Simulation summary

When monoclinic WZrS2Se2 (Pm, No. 6) is calculated with GFN1-xTB (tight binding) (remark: doubtful: it relaxed to a cell whose proportions differ from the given one's by over 8%), the bulk modulus is 52 GPa.
When NbP (P63/mmc) (started as wurtzite) is calculated with DFT-PBEsol, the bulk modulus is 147 GPa. Measurements on NbP (I41md) find a bulk modulus of 207 GPa (synchrotron XRD in a diamond anvil cell).
When CdHgSSe (P3m1) is calculated with PET-OMAD-S (machine-learned potential), the bulk modulus is 54 GPa.
We ran DFT (LDA) on tetragonal ordered Ba0.5Sr0.5F2 (P4/mmm, No. 123) and found that its bulk modulus is 87 GPa.
When orthorhombic Ga3PAs2 (Imm2, No. 44) is calculated with r2SCAN+D3(BJ), the bulk modulus is 81 GPa.
When wurtzite CdSe (P63mc) is calculated with DFT (LDA), the bulk modulus is 56 GPa. Measurements on it find a bulk modulus of 55 GPa.
We ran PET-OMat-S (machine-learned potential) on rhombohedral Zn7Se2Te5 (R3m, No. 160) and found that its bulk modulus is 45 GPa.
When rhombohedral ScBi2FeO6 (R3, No. 146) is calculated with SevenNet-l3i5 (machine-learned potential), the bulk modulus is 104 GPa.
When tetragonal Sr2RuHfO6 (P4/mmm, No. 123) is calculated with MACE-MPA-0 (machine-learned potential), the bulk modulus is 163 GPa.
We ran PET-OMat-S (machine-learned potential) on CoPt2Al (R3m) and found that its bulk modulus is 186 GPa.
When trigonal ordered HgS0.25Se0.5Te0.25 (P3m1, No. 156) is calculated with DFT-PBEsol, the bulk modulus is 49 GPa.
When tetragonal CoPdSn4 (P4/mmm, No. 123) is calculated with MACE-MPA-0 (machine-learned potential), the bulk modulus is 79 GPa.
When orthorhombic NbTiN (Pmn2_1, No. 31) is calculated with PET-OMAD-S (machine-learned potential), the bulk modulus is 197 GPa.
We ran GFN1-xTB (tight binding) on cubic Pd (palladium) (Fm-3m, No. 225) and found that its bulk modulus is 149 GPa. When Pd (Fm-3m) is measured, the bulk modulus is 189 GPa (fcc, 293 K, adiabatic).
We ran MACE-MPA-0 (machine-learned potential) on orthorhombic NbZr3O8 (Pmmm, No. 47) and found that its bulk modulus is 240 GPa.
When orthorhombic TaCrN2 (Imm2, No. 44) is calculated with MACE-MPA-0 (machine-learned potential), the bulk modulus is 267 GPa.
We ran SevenNet-l3i5 (machine-learned potential) on cubic Ca3ZnO4 (Pm-3m, No. 221) and found that its bulk modulus is 117 GPa.
When orthorhombic Pb3Si5 (Amm2, No. 38) is calculated with MACE-MPA-0 (machine-learned potential), the bulk modulus is 46 GPa.
We ran rigid-ion Morse (force field) on cubic barium zirconate (Pm-3m, No. 221) and found that its bulk modulus is 180 GPa.
When monoclinic Ga5AlP3As3 (Cm, No. 8) is calculated with PET-OMat-S (machine-learned potential), the bulk modulus is 67 GPa.
We ran MACE-MPA-0 (machine-learned potential) on rock-salt AlP (Fm-3m) and found that its bulk modulus is 96 GPa. Experiment gives AlP (F-43m) a bulk modulus of 95 GPa.
When hexagonal InAlO3 (P6_3/mmc, No. 194) (same cell size and shape as InGaO3) is calculated with MACE-MPA-0 (machine-learned potential), the bulk modulus is 133 GPa.
When TiPt2NiSi4 (Pm) is calculated with PET-OMat-S (machine-learned potential), the bulk modulus is 151 GPa.
When wurtzite gallium arsenide (P6_3mc, No. 186) is calculated with DFT-PBEsol, the bulk modulus is 66 GPa. Experimentally, GaAs (F-43m) has a bulk modulus of 75.5 GPa (300 K, adiabatic).
When orthorhombic ordered Ge0.4Sn0.6O2 (Cmmm, No. 65) is calculated with DFT-PBE, the bulk modulus is 183 GPa.
When Mn2Co2N (Cmmm) is calculated with PET-OMat-S (machine-learned potential), the bulk modulus is 165 GPa.
We ran PET-OMAD-S (machine-learned potential) on tetragonal YSc2InN4 (I-4m2, No. 119) and found that its bulk modulus is 180 GPa.
When monoclinic Al6PAs5 (Cm, No. 8) is calculated with DFT-PBEsol, the bulk modulus is 75 GPa.
We ran CHGNet 0.3.0 (machine-learned potential) on B2 MnNi and found that its bulk modulus is 143 GPa.
We ran MACE-MPA-0 (machine-learned potential) on orthorhombic Li2CoSnS4 (Fmm2, No. 42) and found that its bulk modulus is 38 GPa.
We ran rVV10 on trigonal Mo3CrS4Se4 (P3m1, No. 156) and found that its bulk modulus is 53 GPa.
When chalcopyrite silver aluminum selenide is calculated with DFT-PBE, the bulk modulus is 56 GPa.